K2TaNbO6 in #123, (110)-plane biaxial strain: +0.5% by HSE06@PBE => calculated minimum vertical band gap 3.830 eV
alpha-PbO in P4/nmm, -1% biaxial strain in the (001) plane by HSE06 => calculated minimum vertical band gap 3.164 eV [experiment: unstrained PbO (P4/nmm): smallest direct gap 2.84 eV (300 K, optical absorption)]
GaAl2Sb3 in #156 by r2SCAN+D3(BJ)-ATM+SOC => calculated minimum vertical band gap 0.727 eV
BaSrTi2O6 in R3m by r2SCAN0 => calculated minimum vertical band gap 4.628 eV [experiment: BaSrTi2O6 (alloy, Pm-3m): smallest direct gap 3.96 eV (film, optical transmittance)]
SiO2 in Ama2 by PBEsol => calculated minimum vertical band gap 5.668 eV [experiment: SiO2 (P42/mnm): optical gap 8.75 eV (single crystal, 290 K, optical absorption threshold)]
ilmenite-type manganese metastannate by HSE06 => calculated minimum vertical band gap 2.428 eV, maximum atom-resolved spin moment 4.583 Bohr magnetons
MgSnGe2O4 in #107, at p = 1 GPa by r2SCAN0 => calculated minimum vertical band gap 2.943 eV
PbHg3Zn2S6 in #156 by PBEsol => calculated minimum vertical band gap 0.175 eV